Calculated properties

Calculations on antiperovskite Mn$_{3}$PtN with DFT (PBEsol) (remark: not the ground state) yield a density of electronic states g(E) within roughly 0.2 eV on either side of the Fermi level of 1.225 states/eV per atom, a spin polarisation near the Fermi level of 25.83 % and a maximum atom-resolved spin moment of 2.190 μB.
Calculations on Sc2AgAl in Cmcm with r2SCAN meta-GGA yield a formation energy from the elements of -0.40 eV per atom.
With DFT (PBEsol), we obtain for trigonal Rh$_{3}$Ag$_{2}$Sb in P$\bar{3}$m1 a minimum optical phonon frequency ω$_{min}$ at the Γ point (imaginary modes negative) of 81.79 1/cm.
With DFT (PBEsol), we obtain for FeO in P42/mmc (remark: not the ground state) a density of electronic states g(E) within roughly 0.2 eV on either side of the Fermi level of 1.010 states/eV per atom, an average band velocity magnitude at E$_{F}$ of 1.563 10⁵ m/s, a spin polarisation near the Fermi level of -70.74 % and a maximum atom-resolved spin moment of 1.985 μB. As measured, FeO (Fm-3m) has an ordered moment of 4.03 μB (for Fe, for the composition Fe₀.₉₉O, at 8 K, by neutron diffraction, on a powder).
With SG4, we obtain for Ta3Ga in Pm-3n a formation energy from the elements of -0.11 eV per atom.
With DFT (PBEsol), we obtain for tetragonal Ba$_{2}$SrRuO$_{6}$ in I4/m (remark: not the ground state) a density of electronic states g(E) within roughly 0.2 eV on either side of the Fermi level of 0.539 states/eV per atom, a spin polarisation near the Fermi level of 89.69 %, an elastic constant C$_{11}$ of 153.9 GPa, an elastic constant C$_{12}$ of 91.51 GPa, an elastic constant C$_{13}$ of 76.65 GPa and an elastic constant C$_{33}$ of 221.2 GPa.
With DFT (PBEsol), we obtain for monoclinic MgZn$_{4}$Se$_{3}$Te$_{2}$ in Cm ((001)-plane biaxial strain: -1%) (remark: without LO-TO splitting) an ω$_{max}$(Γ) of 296 1/cm.
With HSE06 hybrid DFT, we obtain for orthorhombic Sr$_{2}$Pt$_{2}$In in Immm a density of electronic states g(E) within roughly 0.2 eV on either side of the Fermi level of 0.406 states/eV per atom.